Calculated properties

RuNa4O4 (I4/m) by r²SCAN -> B0 54 GPa
D019 Mn3Ga (P63/mmc) by r²SCAN -> B0 86 GPa
Na2Ni3O5 (P-1) by r²SCAN+U -> B0 144 GPa
ε-Al8Fe5 by r²SCAN -> B0 133 GPa
NaAlS2 (I-42d) by r²SCAN+rVV10 -> B0 40 GPa
Al2CaO4 (P2_1/m) by r²SCAN -> B0 156 GPa
CdBeS2 (I-42d) by r²SCAN+rVV10 -> B0 79 GPa
CsHS2O7 (P-1) by r²SCAN+rVV10 -> B0 17 GPa
PaCF (C2/m) by r²SCAN -> B0 131 GPa
Ca2BeN2 (I4/mmm) by r²SCAN -> B0 93 GPa
Ta2Pr3N6 (I4/mmm) by r²SCAN -> B0 178 GPa
Zr2ZnC (P63/mmc) by r²SCAN -> B0 117 GPa
double perovskite WMgBa2O6 (Fm-3m) by r²SCAN+U -> B0 135 GPa; vs experimental value: bulk modulus = 137 GPa (powder, high-pressure equation of state)
TlGe3SbTe5 (Cm) by r²SCAN+rVV10 -> B0 29 GPa
GaBePSe (R3m) by r²SCAN -> B0 81 GPa
Ni2Ca3H9 (P-3m1) by r²SCAN -> B0 72 GPa